Q: What does r2SCAN give for InS [Pnnm] (+0.5% biaxial strain in the (001) plane)?
A: The static permittivity is 13.6.

Task: estimate the r²SCAN+D4 result for SrCu [Cmcm].
Answer: density of states within about 0.2 eV of the Fermi level 0.543 states/eV per atom, mean Fermi velocity 5.592 10⁵ m/s, Drude plasma energy (mean over directions) 4.348 eV and resistivity times mean free path, ρλ (mean over directions) 16.62 10⁻¹⁶ Ω m²

Task: estimate the MACE-MPA-0 (machine-learned potential) result for ScZr₃Al₂ [P4̄m2].
Answer: lowest optical phonon at the zone centre (negative if imaginary) 68.50 cm⁻¹

Q: What does r²SCAN+D3(BJ) give for BeCdZn4S2TeSe3 [P1]?
A: The mean electronic relative permittivity is 6.302 and the long-wavelength refractive index (mean over directions) is 2.510.

Task: estimate the HSE06 result for Ga₂Al₂N₃As [P3m1] (remark: without LO-TO splitting).
Answer: top optical phonon 717 cm⁻¹

Task: estimate the HSE06 result for MgSnP₂O₈ [C2/m] ((100) plane strained biaxially by -1%).
Answer: calculated smallest direct gap 5.044 eV

Q: What does rVV10 give for SnSeTe [P-3m1] (+3% biaxial strain in the (0001) plane)?
A: The mean in-plane stress, positive in tension is 1.060 GPa.

Q: What does HSE06 give for Sr2PdPtAs2 [Pc]?
A: The volume is 23.3 Å³ per atom.

Task: estimate the r²SCAN+D3(BJ) result for TiPt2Se5Te [Cm].
Answer: mean distance from the Ti site to its 8 nearest neighbours 2.776 Å

Q: What does PET-OMAD-S (machine-learned potential) give for V₂Ru₃Zn [P4/mmm] (-2.4% [001] uniaxial strain, lateral dimensions fixed)?
A: The lowest optical phonon at the zone centre (negative if imaginary) is 118.9 cm⁻¹.

Q: What does HSE06 give for TaAu [Cmme] (remark: doubtful: it includes the strain energy of another functional's geometry)?
A: The energy of formation is -0.10 eV per atom.

Task: estimate the PBEsol result for La₃LuS₄ [Cmmm].
Answer: lowest optical phonon at the zone centre (negative if imaginary) 77.73 cm⁻¹, electron-phonon coupling constant λ 0.409 and electrons' mean free path at 300 K 7.111 nm

Q: What does HISS+SOC give for NiIn6 [P4/mmm]?
A: The density of states within about 0.2 eV of the Fermi level is 0.362 states/eV per atom.

Task: estimate the ωB97X result for half-Heusler HfPtGe [F4̄3m] (P = 10 GPa).
Answer: calculated smallest direct gap 6.918 eV

Task: estimate the PBEsol+D3(BJ) result for Sr₂CaMgO₄ [I4̄m2].
Answer: energy of formation -2.96 eV per atom

Task: estimate the AM05 result for TiSi₃C₄ [R3m].
Answer: mean electron mass 0.92 electron masses

Task: estimate the PBEsol result for NaIrS₂ [R3̄m].
Answer: volume 21.2 Å³ per atom

Task: estimate the HSE06+D3(BJ) result for kawazulite (Bi₂Te₂Se) (+3.6% shear deformation between [112̄0] and [11̄00]).
Answer: lowest optical phonon at the zone centre (negative if imaginary) 39.89 cm⁻¹

Task: estimate the PBEsol result for AgCuGa₂Se₄ [I4̄2m].
Answer: elastic constant C44 32.28 GPa, Poisson's ratio (Hill average) 0.342, longitudinal speed of sound in a polycrystal 4.114 km/s, transverse speed of sound in a polycrystal 2.017 km/s and elastic Debye temperature 237.6 K

Task: estimate the PBEsol result for HfSiGe₂O₈ [Cmmm] (remark: doubtful: two programs disagree under PBEsol).
Answer: static permittivity 36.2

Task: estimate the SOGGA11 result for CdHg₄STe₄ [Imm2].
Answer: volume 36.5 Å³ per atom

Q: What does WC give for KMg4SbBi2 [P4/mmm] (+2.4% uniaxial strain along [001], other dimensions held)?
A: The energy relative to the unstrained cell is 2.075 meV/atom and the uniaxial stress, positive in tension is 0.851 GPa.

Task: estimate the HSE06 result for AgAsO₃ [C2/m].
Answer: calculated band gap 2.06 eV

Task: estimate the PBEsol result for Tl₆AsPO₈ [P3].
Answer: longitudinal speed of sound in a polycrystal 1.704 km/s, transverse speed of sound in a polycrystal 1.067 km/s and elastic Debye temperature 128.3 K

Task: estimate the r²SCAN+D3(BJ) result for InSiTe₃ [P3̄1m] ((0001) plane strained biaxially by +0.8%) (remark: without LO-TO splitting).
Answer: top optical phonon 489 cm⁻¹

Task: estimate the HSE06 result for Ba₃GaO [Pm3̄m].
Answer: density of states within about 0.2 eV of the Fermi level 0.800 states/eV per atom

Q: What does PBEsol give for BaAuIn [P6̄m2]?
A: The energy of formation is -0.59 eV per atom.

Task: estimate the HSE06 result for Ba₂ZnO₂Br₂ [C2/m].
Answer: mean distance from Br to its 12 nearest neighbours 3.580 Å

Task: estimate the rVV10+SOC result for ZnThN₂ [Pmmn].
Answer: mean electron mass 0.22 electron masses

Task: estimate the PBEsol result for Al₃PAs₂ [Pmm2].
Answer: energy of formation -0.48 eV per atom

Q: What does Stillinger-Weber (force field) give for Si [Ia-3] (-1.6% biaxial strain in the (001) plane)?
A: The volume is 17.6 Å³ per atom.
Experimentally, unstrained Si (Ia-3) has a volume of 18.26 Å³/atom (diffraction).

Task: estimate the r2SCAN result for YNbO₄ [P2/c] (P = 5 GPa).
Answer: volume 11.9 Å³ per atom
In experiments on YNbO4 (C2/c) at ambient pressure, the volume is 12.22 Å³/atom (diffraction).